Simulation summary

PBE0 gives alpha-SbO2 a calculated E_gap of 4.06 eV. In experiments on SbO2 (Pna21), the band gap is 3.26 eV (powder, UV-vis absorption at room temperature). HSE06 gives zinc-blende InAs (structure from r2SCAN with the rVV10 vdW correction) a calculated E_gap of 0.43 eV. Experimentally, it has a band gap of 0.35 eV (bulk). BLYP predicts that chalcopyrite AlAgTe2 has a calculated E_gap of 0.82 eV. As measured, AlAgTe2 (I-42d) has a band gap of 2.35 eV (chalcopyrite). G0W0@HSE06 gives AsI3 (#148) (structure from r2SCAN with the rVV10 vdW correction) a calculated E_gap of 3.25 eV. In experiments on it, the band gap is 2.08 eV (293 K, indirect, optical absorption). r²SCAN+rVV10 predicts that rock-salt BaS has a calculated E_gap of 2.50 eV. Experimentally, it has a band gap of 3.81 eV (an indirect gap, at an unstated temperature). vdW-DF-cx predicts that NaSi3BO8 (#2) has a calculated E_gap of 5.30 eV. r2SCAN predicts that TiCu3LiS4 (#215) has a calculated E_gap of 1.73 eV. In experiments on it, the band gap is 2.23 eV (powder, diffuse reflectance). G0W0@HSE06 predicts that Ga4BaSe7 (#7) (structure from r2SCAN with the rVV10 vdW correction) has a calculated E_gap of 3.24 eV. Experiment gives it a band gap of 2.73 eV. PBE0 predicts that Cd2SrSb2 (#164) has a calculated E_gap of 1.16 eV. BLYP gives rock-salt LiF a calculated E_gap of 8.90 eV. As measured, it has a band gap of 13.7 eV (rock salt, mostly low-temperature values). BLYP gives Ca10Ge16B6O51 (#32) a calculated E_gap of 2.71 eV. G0W0@r²SCAN gives VAgCs2S4 (#70) (structure from r2SCAN with the rVV10 vdW correction) a calculated E_gap of 2.89 eV. HISS gives wurtzite MgTe (structure from r2SCAN with the rVV10 vdW correction) a calculated E_gap of 3.77 eV. Experimentally, MgTe (P63mc) has a band gap of 3.49 eV (β, wurtzite, direct). RPBE gives 1T-PtS2 (P-3m1) (remark: it relaxed far from the starting structure) a calculated E_gap of 1.66 eV. In experiments on it, the band gap is 0.95 eV. PBE+U gives Mo2S3 (P21/m) a calculated E_gap of 1.65 eV. r²SCAN0 predicts that LiH3Se2O6 (#7) has a calculated E_gap of 7.04 eV. In experiments on it, the optical gap is 4.9 eV (single crystal, 298 K, approximate value, optical absorption edge).